Simulation summary

r2SCAN run on Mo5Ta3 in R3m, #160 finished: cell parameter a = 4.526 angstrom, lattice parameter c = 22.17 angstrom
HISS run on Mo4Sc3 in I4/mmm, #139, (001)-oriented surface, 12.6 Å film finished: workfunction = 2.91 eV
rVV10+SOC run on B4ReU in Cmmm, #65, (010)-oriented surface, 13.9 Å film finished: DOS within ~0.2 eV of EF = 0.788 states/eV per atom
PBEsol run on Co3Fe3Mn in Fmm2, #42 finished: DOS within ~0.4 eV of EF = 1.185 states/eV per atom, spin polarization near the Fermi level = -20.36 %, highest spin magnetic moment among all atomic sites = 2.560 Bohr magnetons
HISS run on SSeSnZn in P3m1, #156, isolated sheet, 3 layers finished: calculated lowest direct bandgap = 1.950 eV, mh* (harmonic average over directions) = 2.321 m_0
HSE06 run on BaBiGePt2 in P21/m, #11, (010)-oriented surface, 7.0 Å film (remark: doubtful: it includes the strain energy of another functional's geometry) finished: γ_surf = 0.68 J m-2
PBEsol run on AlAu5, (10-10) thin film, about 13 Å thick ({11-20} on the underlying hexagonal axes), with Cu for the outermost Au finished: DOS within ~0.2 eV of EF = 0.368 states/eV per atom
PET-MAD-S 1.6 (machine-learned potential) run on ordered Ta0.5Nb0.5C in P31m, #157, neutral Nb_i, 36-atom cell, from the pure elements finished: formation energy E_f = 2.73 eV
BLYP run on Ir2La2Ni in Immm, #71 finished: formation energy from the elements = -0.71 eV/atom
PBEsol run on PdRh5Se8 in F222, #22, Te_Se (next to 1 Pd and 3 Rh), 1 in 16 finished: DOS within ~0.4 eV of EF = 0.524 states/eV per atom
r2SCAN run on PRhTa in Pnma, #62, (010)-oriented surface, 7.5 Å film finished: DOS within ~0.2 eV of EF = 0.634 states/eV per atom
HSE06 run on Ag3KSSe3Zr in R3m, #160 finished: mixing energy relative to KAg3ZrSe4 and KAg3ZrS4 in the P-43m structure = -2.828 meV/atom
r2SCAN run on NZn3Zr3 in Fd-3m, #227, Sb_Zn (12-fold site), 1 in 12 finished: cell parameter a = 12.17 angstrom, avg. dopant–NN distance (12 neighbors) = 2.933 angstrom, change in cell volume per atom = 2.161 %
PBEsol run on CoInS3Ti in P21/m, #11, Pt_Ti, 1 in 6 finished: DOS within ~0.4 eV of EF = 0.570 states/eV per atom, spin polarization near the Fermi level = -2.59 %, net spin magnetization integrated over the cell = 1.447 Bohr magnetons, highest spin magnetic moment among all atomic sites = 0.692 Bohr magnetons
MACE-MPA-0 (machine-learned potential) run on ordered CuCoCl3I0.5Br0.5 in P1, #1 finished: formation energy from the elements = -0.61 eV/atom
r2SCAN+D3(BJ) run on I6SnSr2 in C2/m, #12, isolated sheet, 1 layer finished: electron band mass = 0.50 m_0
SevenNet-0+D3(BJ) (machine-learned potential) run on AgCaF4 in I41/a, #88 finished: modulus of rigidity (Hill average) = 16.00 GPa, VRH Young's modulus = 43.78 GPa, C11 = 110.2 GPa, C12 = 84.18 GPa, C13 = 36.37 GPa, C33 = 47.47 GPa
HISS run on Ni5Pd2Pt2 in C2/m, #12, (100)-oriented surface, 5.2 Å film (remark: doubtful) finished: workfunction = 4.39 eV
PBEsol run on Si4TiV in F222, #22, (110)-oriented surface, 6.0 Å film finished: workfunction = 4.31 eV
r2SCAN run on TlOCl, S substituting for Cl in a sheet, 1 in 8 finished: net spin magnetization integrated over the cell = 1 Bohr magnetons, highest spin magnetic moment among all atomic sites = 0.785 Bohr magnetons
HSE06 run on RuPtNi2Al2 in P4mm, (110) surface, 9.9 Å film (remark: doubtful: it includes the strain energy of another functional's geometry) finished: γ_surf = 1.91 J m-2
LDA run on MoPd2 in Cmcm, #63 (remark: doubtful: it includes the strain energy of another functional's geometry) finished: formation energy from the elements = -0.14 eV/atom
r2SCAN0 run on tetragonal PbTiO3 in P4mm, Sc substituting for Pb, 1 in 8 finished: calculated width of the largest electronic gap close to EF = 2.293 eV, net spin magnetization integrated over the cell = 1 Bohr magnetons, highest spin magnetic moment among all atomic sites = 0.355 Bohr magnetons
HISS run on RhSnY2 in P21/m, #11, (100)-oriented surface, 11.6 Å film (remark: doubtful: it includes the strain energy of another functional's geometry) finished: γ_surf = 1.12 J m-2
r2SCAN run on ordered Cd0.125Hg0.375Mg0.5S0.25Se0.75 in Cm, #8 finished: average volume per atom = 26.9 Å³/atom
optPBE-vdW run on Fe3Ni5 in Cmmm, #65 finished: magnetic moment = 1.36 Bohr magnetons per atom
HSE06 run on BaPdS2 in Cmcm, #63, (110)-oriented surface, 17.0 Å film finished: calculated bandgap = 1.58 eV
r2SCAN run on HoOH in F-43m, (110) surface, 5.5 Å film finished: E_vac − E_CBM = 2.44 eV
HSE06 run on ordered Sn0.125Ge0.875 in P-4m2, #115 finished: calculated width of the largest electronic gap close to EF = 0.339 eV, calculated energy gap between occupied and unoccupied states = 0.339 eV [lab value: Sn0.125Ge0.875 (alloy, Fd-3m): band gap 0.46 eV (film, 295 K, photoluminescence peak)]
MACE-MPA-0 (machine-learned potential) run on cubic hafnium(IV) nitride in I-43d, #220, Cu_Hf, 1 in 12 finished: substitution energy = 6.92 eV
PBEsol run on ordered Pt2Al0.5Ga0.5 in Pmc21, #26 finished: DOS within ~0.4 eV of EF = 0.407 states/eV per atom
r2SCAN run on In2Se6Ta3 in R32, #155, (10-11)-oriented surface, 5.0 Å film (remark: doubtful: it includes the strain energy of another functional's geometry) finished: γ_surf = 0.72 J m-2